Calculated properties

Ga2NiRh3 (11-20) surface (space group #164), 8.4-Å-thick slab
functional: DFT (PBEsol)
computed band gap: 0.00 eV

Sn2CdAs2 (11-20) surface (space group #166), 8.1-Å-thick slab
functional: DFT (r2SCAN)
surface energy: 0.52 J/m2

GaRu2Hf3 (space group #123)
functional: DFT (PBEsol)
elastic constant C33: 183.4 GPa
elastic constant C44: 73.10 GPa
Poisson's ratio (Hill average): 0.354
longitudinal speed of sound in a polycrystal: 4.306 km/s
transverse speed of sound in a polycrystal: 2.044 km/s
elastic Debye temperature: 266.5 K

Nb2Ta6Ti (11-20) surface (space group #164), 9.2-Å-thick slab
functional: mBEEF
work function: 4.71 eV

boron monoarsenide, (110) film, roughly 12 Å in thickness, outermost As sites occupied by Sb
functional: DFT (PBEsol)
work function: 4.50 eV

Ta2Zn3O8 (space group #15), scandium at the zinc position (Sc_Zn) (site 2 of 2), substituted fraction x = 1/6
functional: DFT (r2SCAN)
computed widest gap near the Fermi level: 3.457 eV
computed gap between filled and empty levels: 0.471 eV
lab value: undoped Ta2Zn3O8 (C2/c): band gap 4.5 eV (powder, UV-Vis diffuse reflectance)

MnZrGe (space group #139)
functional: hybrid DFT (HSE06)
net moment: 1.32 μB/atom

AlPtNb6 (space group #200), zinc at the aluminum position (Zn_Al), substituted fraction x = 1/4
functional: GAM
substitution energy: 0.96 eV

MoNbS4, aluminum at the molybdenum position (Al_Mo) in a sheet, 25% Al-doped, at an in-plane biaxial strain of +4%
functional: optB86b-vdW
work function: 6.19 eV

VCr8 (space group I4/mmm), (100) surface, 8.5 Å film
functional: r2SCAN+rVV10
remark: doubtful: a missing or small moment may come from starting with too little spin, or none
work function: 4.41 eV

Nb6MoCr (space group I4/mmm), (100) surface, 6.8 Å film
functional: hybrid DFT (HSE06)
spin polarisation near the Fermi level: 14.45 %
largest spin moment on one atom: 3.349 μB

NiAl7Cu4O16 (space group #35), small pair separation
functional: optPBE-vdW
remark: doubtful: it includes the strain energy of another functional's geometry
interaction energy of the pair (negative for attraction): -0.115 eV

CoMg (space group #227), neutral cobalt-on-magnesium antisite (Co_Mg), 24-site supercell
functional: DFT (r2SCAN)
remark: doubtful: the cells may differ in a second way, such as a distortion that only some of them made, so their differences needn't come from the stated change
density of states within about 0.4 eV of the Fermi level: 0.637 states/eV per atom
spin polarisation near the Fermi level: -46.94 %

zinc metavanadate (110) surface (space group #38), 7.4-Å-thick slab
functional: MACE-MPA-0 (machine-learned potential)
surface energy: 0.36 J/m2

TaTi2ZrGe2 (space group #99), hafnium at the titanium position (Hf_Ti), substituted fraction x = 1/8
functional: optB88-vdW
density of states within about 0.4 eV of the Fermi level: 0.710 states/eV per atom

Au3GaAl2 (space group P21/m)
functional: r2SCAN+D3(BJ)+SOC
density of states within about 0.4 eV of the Fermi level: 0.257 states/eV per atom